{"compound": "BC8 Si", "system": "at a pressure of 4.5 GPa", "method": "SCC-DFTB (tight binding)", "remark": "without LO-TO splitting", "ω_max(Γ) [1/cm]": 486, "expt.": "Si (Fd-3m) at ambient pressure: highest zone-centre phonon 520.9 cm⁻¹ (Raman)"}
{"compound": "ThCr2Si2-type YIr2Si2", "method": "SCAN", "V/N [Å^3/atom]": 16.0, "expt.": "YIr2Si2 (P4/nmm): volume 16.12 Å³/atom (293 K, diffraction)"}
{"compound": "MoPdSi", "space_group": "F-43m", "method": "PBE", "density ρ [g/cm^3]": 7.372, "⟨dNN⟩ [Å]": 2.564, "lattice constant a [Å]": 5.922, "mean distance d_avg of the 8 nearest atoms from the Pd site [Å]": 2.564}
{"compound": "vacancy-ordered double perovskite Cs2SnCl6", "space_group": "Fm-3m", "system": "(001) plane strained biaxially by -2%", "method": "PBEsol", "elastic strain energy [meV/atom]": 1.621, "mean in-plane stress (negative in compression) [GPa]": -0.425}
{"compound": "BiPb2NbO6", "space_group": "Amm2", "method": "vdW-DF", "remark": "doubtful: it includes the strain energy of another functional's geometry", "heat of formation [eV/atom]": -1.79}
{"compound": "Sc5InN6", "space_group": "P2/m", "system": "(001) plane strained biaxially by +0.8%", "method": "HSE06", "calculated Eg^dir [eV]": 1.534}
{"compound": "BaHgGeSe4", "space_group": "Ama2", "system": "sheared by +3.6% between the [001] and [010] axes", "method": "r2SCAN", "effective mass of electrons [mₑ]": 0.47}
{"compound": "LiLa4MnO8", "space_group": "Cmmm", "method": "r2SCAN", "net magnetization [μ_B/atom]": 0.00}
{"compound": "Hf3W3Al2C4", "space_group": "P-3m1", "method": "PBE", "lowest ω_opt(Γ) (< 0 if imaginary) [1/cm]": 46.79}
{"compound": "Al4As3Sb", "space_group": "Pmm2", "method": "PET-OMat-S (machine-learned potential)", "remark": "without LO-TO splitting", "ω_max(Γ) [1/cm]": 365}
{"compound": "stannite-type Cu2ZnSiS4", "method": "LDA", "V/N [Å^3/atom]": 17.1, "expt.": "Cu2ZnSiS4 (Pmn21): volume 18.26 Å³/atom (296 K, diffraction)"}
{"compound": "TiSi", "space_group": "Cmmm", "method": "PBE", "lattice constant a [Å]": 3.657, "unit cell dimension b [Å]": 4.181, "unit-cell parameter c [Å]": 3.811, "density ρ [g/cm^3]": 4.329, "⟨dNN⟩ [Å]": 2.641, "expt.": "TiSi (FeB type, Pnma): density 4.34 g/cm³"}
{"compound": "SnSiGeO6", "space_group": "P1", "system": "(010) plane strained biaxially by +0.8%", "method": "MACE-MPA-0 (machine-learned potential)", "V/N [Å^3/atom]": 15.4}
{"compound": "ScB2As3", "space_group": "P-3m1", "method": "LDA", "V/N [Å^3/atom]": 15.3}
{"compound": "RbI3", "space_group": "I4/mmm", "method": "PBEsol", "avg. Fermi velocity vF [10⁵ m/s]": 4.825}
{"compound": "ScSe", "space_group": "P-3m1", "system": "(0001) plane strained biaxially by +2%", "method": "LDA", "average DOS within approximately ±0.4 eV of the Fermi level [states/eV per atom]": 0.474}